{"formula": "wurtzite Zn0.67Mg0.33O:Sn with 4.17% cation-site substitution and 4.17% of cation sites vacant for charge compensation", "case": "fully relaxed Zn28Mg16Sn2O48 supercell, one special quasi-random structure", "xc": "LDA", "remark": "not checked against measurements", "a-axis length [Å]": 3.256, "lattice constant c [Å]": 4.956}
{"formula": "L10 ZnPt", "xc": "r2SCAN", "unit cell dimension a [Å]": 2.853, "lattice parameter c [Å]": 3.475, "experiment": "a = 2.864, c = 3.51 Å (diffraction)"}
{"formula": "polar orthorhombic (Pca21) Hf0.5Zr0.5O2 with Y on 6.25% of the cation sites and F on 3.12% of the anion sites", "case": "stress-free, one quasi-random Hf15Zr15Y2O62F2 cell", "xc": "PBEsol", "remark": "not checked against measurements", "a-axis length [Å]": 5.259, "b-axis lattice constant [Å]": 5.052, "lattice constant c [Å]": 5.082}
{"formula": "silver indium diselenide", "sg": "R-3m", "xc": "PBEsol", "remark": "the lattice has imaginary phonons at 295 K in one or more functionals", "a (hexagonal axes) [Å]": 3.939, "c_hex [Å]": 19.350}
{"formula": "polar Pca2₁ phase of Hf0.5Zr0.5O2 with 6.25 cat.% Ce", "case": "(001) film, +1% biaxial strain, one Hf15Zr15Ce2O64 SQS", "xc": "r2SCAN", "remark": "not checked against measurements", "a-axis length [Å]": 5.339, "b-axis lattice constant [Å]": 5.129, "lattice constant c [Å]": 5.077}
{"formula": "GaN (wurtzite), Mg content 25% and Mo content 8.33% of cation sites", "case": "fully relaxed Ga32Mg12Mo4N48 supercell, one special quasi-random structure", "xc": "HSE06", "remark": "not checked against measurements", "a-axis length [Å]": 3.258, "lattice constant c [Å]": 5.217}
{"formula": "layered hexagonal GaN alloyed with Gd (8.33% of the cation sublattice), flat layers imposed", "case": "fully relaxed Ga44Gd4N48 supercell, one special quasi-random structure", "xc": "LDA", "remark": "not checked against measurements", "a-axis length [Å]": 3.345, "lattice constant c [Å]": 4.678}
{"formula": "polar orthorhombic (Pca21) ZrO2 with Ta on 12.5% of the cation sites and compensating vacancies on 3.12% of the cation sites", "case": "stress-free, one quasi-random Zr27Ta4O64 cell", "xc": "LDA", "remark": "not checked against measurements", "a-axis length [Å]": 5.198, "b-axis lattice constant [Å]": 4.988, "lattice constant c [Å]": 5.014}
{"formula": "polar orthorhombic (Pca21) Hf0.5Zr0.5O2", "case": "(011) film, 0% biaxial strain, one Hf16Zr16O64 SQS", "xc": "r2SCAN+rVV10", "remark": "not checked against measurements", "a-axis length [Å]": 5.250, "b-axis lattice constant [Å]": 5.041, "lattice constant c [Å]": 5.064}
{"formula": "zinc blende GaN with Mg on 6.25% of the cation sites and compensating vacancies on 2.08% of the N sites", "case": "stress-free, one quasi-random Ga45Mg3N47 cell", "xc": "LDA", "remark": "not checked against measurements", "a-axis length [Å]": 4.477}
{"formula": "perovskite (SrTiO3)_4 containing 1 substitutional Ba at Sr positions", "case": "(110)-oriented film under 0% biaxial strain, space group Pm, pseudocubic axes with a ≤ b", "xc": "r2SCAN+rVV10", "remark": "not checked against measurements; for one orientation of the dopants", "unit-cell dimension a [Å]": 3.925, "b-axis length [Å]": 3.925, "lattice parameter c [Å]": 3.924, "V/Z [Å³]": 60.47, "mean interoctahedral B–X–B bond angle [degrees]": 175.3, "largest departure of a unit-cell angle from 90° [degrees]": 0.1}
{"formula": "halite-type Al0.75Sc0.25N with lutetium replacing 12.5% of the host cations", "case": "fully relaxed Al30Sc12Lu6N48 supercell, one special quasi-random structure", "xc": "LDA", "remark": "not checked against measurements", "a-axis length [Å]": 4.236}
{"formula": "polar orthorhombic (Pca21) Hf0.5Zr0.5O2 with Pb on 6.25% of the cation sites and compensating vacancies on 3.12% of the O sites", "case": "stress-free, one quasi-random Hf15Zr15Pb2O62 cell", "xc": "r2SCAN+rVV10", "remark": "not checked against measurements", "a-axis length [Å]": 5.282, "b-axis lattice constant [Å]": 5.029, "lattice constant c [Å]": 5.098}
{"formula": "zinc blende Al0.75Sc0.25N with B on 2.08% of the cation sites", "case": "stress-free, one quasi-random Al35Sc12BN48 cell", "xc": "r2SCAN", "remark": "not checked against measurements", "a-axis length [Å]": 4.480}
{"formula": "polar orthorhombic (Pca21) HfO2 with In on 6.25% of the cation sites and compensating vacancies on 1.56% of the O sites", "case": "(001) film at +2% biaxial strain, one quasi-random Hf30In2O63 cell", "xc": "PBEsol", "remark": "not checked against measurements", "a-axis length [Å]": 5.335, "b-axis lattice constant [Å]": 5.129, "lattice constant c [Å]": 5.002}
{"formula": "Au2Y3", "sg": "P4/mbm", "xc": "r2SCAN", "unit cell dimension a [Å]": 8.121, "lattice parameter c [Å]": 3.833, "experiment": "a = 8.059, c = 3.907 Å (293 K, diffraction)"}
{"formula": "Ba3Al2Sn2", "sg": "Immm", "case": "axes a < b < c", "xc": "r2SCAN", "unit cell dimension a [Å]": 4.614, "cell length b [Å]": 5.286, "lattice parameter c [Å]": 20.720, "experiment": "a = 4.594, b = 5.23, c = 20.634 Å (diffraction, on the paper's own axes)"}
{"formula": "tungsten disilicide", "sg": "I4/mmm", "case": "C11b structure, at a fixed hydrostatic pressure of 4 GPa", "xc": "RPBE", "unit cell dimension a [Å]": 3.220, "lattice parameter c [Å]": 7.849, "experiment": "WSi2 (MoSi2 type, I4/mmm) at ambient pressure: a = 3.21 Å"}
{"formula": "AlN in the NaCl (B1) structure containing 4.17% magnesium and 4.17% silicon on the metal sites", "case": "fully relaxed Al44Mg2Si2N48 supercell, one special quasi-random structure", "xc": "LDA", "remark": "not checked against measurements", "a-axis length [Å]": 4.015}
{"formula": "GaRhZr", "sg": "P-62m", "xc": "r2SCAN", "unit cell dimension a [Å]": 7.195, "lattice parameter c [Å]": 3.396, "experiment": "a = 7.214, c = 3.367 Å (X-ray diffraction)"}
{"formula": "halite-type Al0.75Sc0.25N with indium replacing 12.5% of the host cations", "case": "fully relaxed Al30Sc12In6N48 supercell, one special quasi-random structure", "xc": "PBEsol", "remark": "not checked against measurements", "a-axis length [Å]": 4.257}
{"formula": "(B, H) co-doped anatase TiO2 (1 B_Ti + 1 H_i in 8 f.u.)", "case": "most stable of the configurations tested, unstressed, P1 space group, axes in the ideal anatase setting with a ≤ b", "xc": "PBEsol", "remark": "not checked against measurements", "unit-cell dimension a [Å]": 3.767, "b-axis length [Å]": 3.778, "lattice parameter c [Å]": 9.545, "V/Z [Å³]": 33.93, "largest departure of a unit-cell angle from 90° [degrees]": 1.8}
{"formula": "hexagonal wurtzite Al0.67Sc0.33N with a cation-site Hf fraction of 4.17% and an anion-site C fraction of 4.17%", "case": "fully relaxed Al30Sc16Hf2C2N46 supercell, one special quasi-random structure", "xc": "r2SCAN+rVV10", "remark": "not checked against measurements", "a-axis length [Å]": 3.303, "lattice constant c [Å]": 4.950}
{"formula": "wurtzite Ga0.75Sc0.25N with Y on 2.08% of the cation sites", "case": "stress-free, one quasi-random Ga35Sc12YN48 cell", "xc": "r2SCAN", "remark": "not checked against measurements", "a-axis length [Å]": 3.286, "lattice constant c [Å]": 5.217}
{"formula": "β′-ZnAg", "xc": "PBEsol", "unit cell dimension a [Å]": 3.117, "experiment": "a = 3.15 Å (β, CsCl type)"}
{"formula": "Pca2₁ ZrO2 with La on 6.25% and Ta on 6.25% of the cation sites", "case": "fully relaxed Zr28La2Ta2O64 supercell, one special quasi-random structure", "xc": "PBEsol", "remark": "not checked against measurements", "a-axis length [Å]": 5.276, "b-axis lattice constant [Å]": 5.086, "lattice constant c [Å]": 5.103}
{"formula": "wurtzite ZnO with Be on 25% of the cation sites", "case": "(0001) film at +2% biaxial strain, one quasi-random Zn36Be12O48 cell", "xc": "r2SCAN", "remark": "not checked against measurements", "a-axis length [Å]": 3.159, "lattice constant c [Å]": 4.898}
{"formula": "rutile TiO2/HfO2 (001) superlattice", "case": "3 and 1 cation planes in turn, stress-free, space group Imma, the ideal rutile cell's axes a ≤ b", "xc": "LDA", "remark": "not checked against measurements", "unit-cell dimension a [Å]": 4.619, "b-axis length [Å]": 4.619, "lattice parameter c [Å]": 2.998, "V/Z [Å³]": 31.97, "largest departure of a unit-cell angle from 90° [degrees]": 0.9}
{"formula": "perovskite (SrTiO3)_8 containing 6 substitutional Sn at Ti positions", "case": "SQS, no configurational averaging, zero stress, space group: P21, pseudocubic axes: a ≤ b ≤ c", "xc": "LDA", "remark": "not checked against measurements", "unit-cell dimension a [Å]": 3.967, "b-axis length [Å]": 3.968, "lattice parameter c [Å]": 3.971, "V/Z [Å³]": 62.51, "mean interoctahedral B–X–B bond angle [degrees]": 159.0}
{"formula": "Ce-doped anatase TiO2 (1 Ce replacing Ti per 8 f.u.)", "case": "stress-free, space group Cmm2, the ideal anatase cell's axes a ≤ b", "xc": "r2SCAN+rVV10", "remark": "not checked against measurements; functionals give different space groups", "unit-cell dimension a [Å]": 3.769, "b-axis length [Å]": 3.848, "lattice parameter c [Å]": 10.085, "V/Z [Å³]": 36.56}
{"formula": "Pca2₁ ZrO2 with Y on 12.5% and Nb on 12.5% of the cation sites", "case": "fully relaxed Zr24Y4Nb4O64 supercell, one special quasi-random structure", "xc": "HSE06", "remark": "not checked against measurements", "a-axis length [Å]": 5.292, "b-axis lattice constant [Å]": 5.072, "lattice constant c [Å]": 5.104}
{"formula": "wurtzite ZnO:Sc with 4.17% cation-site substitution and 2.08% of cation sites vacant for charge compensation", "case": "fully relaxed Zn45Sc2O48 supercell, one special quasi-random structure", "xc": "r2SCAN", "a-axis length [Å]": 3.252, "lattice constant c [Å]": 5.185}